Calculated properties

| formula | symmetry | system | method | remark | result | observed |
|---|---|---|---|---|---|---|
| RbAlI3 | P21/c, no. 14 | (100)-oriented surface | r2SCAN+rVV10 | - | surface energy 0.13 J/m² | - |
| B6P | R-3m | - | G₀W₀@r2SCAN | - | theoretical band gap by G0W0 3.36 eV | band gap = 3.35 eV |
| SrBrCl | F-43m | - | DFT-r2SCAN | - | volume 31.2 Å³ per atom | - |
| Ga3AlN4 | Pm, no. 6 | (010)-oriented surface | r2SCAN+rVV10 | - | surface energy 2.39 J/m² | - |
| BaSr7Al12O24Se2 | R3m, no. 160 | (11-20)-oriented surface | DFT-r2SCAN | - | surface energy 1.21 J/m² | - |
| MgZrPt6 | P4/mmm | - | DFT-r2SCAN | - | bulk modulus 222 GPa | - |
| Li2TlBr5 | Cm, no. 8 | - | r2SCAN+rVV10 | - | density 3.76 g/cm³; energy above competing phases 81 meV/atom; cohesive energy 2.70 eV/atom | - |
| Rb2SnO2S | Cmcm, no. 63 | (110)-oriented surface | r2SCAN+rVV10 | about 0.6 eV less on a face of like energy | semilocal electron affinity 1.05 eV; semilocal ionisation energy 3.81 eV | - |
| BiScS2 | P21/m, no. 11 | (101)-oriented surface | DFT-r2SCAN | - | work function 4.67 eV | - |
| La3SnSi | Cmmm, no. 65 | - | r2SCAN+rVV10 | - | magnetic moment 0.00 μB per atom | - |
| Lu2CdSe4 | Fd-3m | - | r2SCAN+rVV10 | no self-trapped carrier was found | hole self-trapping energy 0.00 eV | - |
| CsBaPS4 | Pnma, no. 62 | - | DFT-r2SCAN | - | volume 29.3 Å³ per atom | - |
| Y5Ru2 | C2/c, no. 15 | (311)-oriented surface | DFT-r2SCAN | - | work function 2.69 eV | - |
| Ti4TcMn | Pmmn | - | DFT-r2SCAN | - | shear modulus 64 GPa; Young's modulus 162 GPa | - |
| Li6V2O7 | P-1, no. 2 | - | r2SCAN+rVV10 | - | volume 8.8 Å³ per atom | - |
| LaO(O2) | Cmcm, no. 63 | - | DFT-r2SCAN | - | elongation of the equilibrium shape 1.19; flatness of the equilibrium shape 2.375; share of the equilibrium shape on its main form of face 47 %; mean surface energy of the equilibrium shape 0.56 J/m²; formation energy of a 5 nm particle -2.231 eV per atom; sphericity of the equilibrium shape 0.78 | - |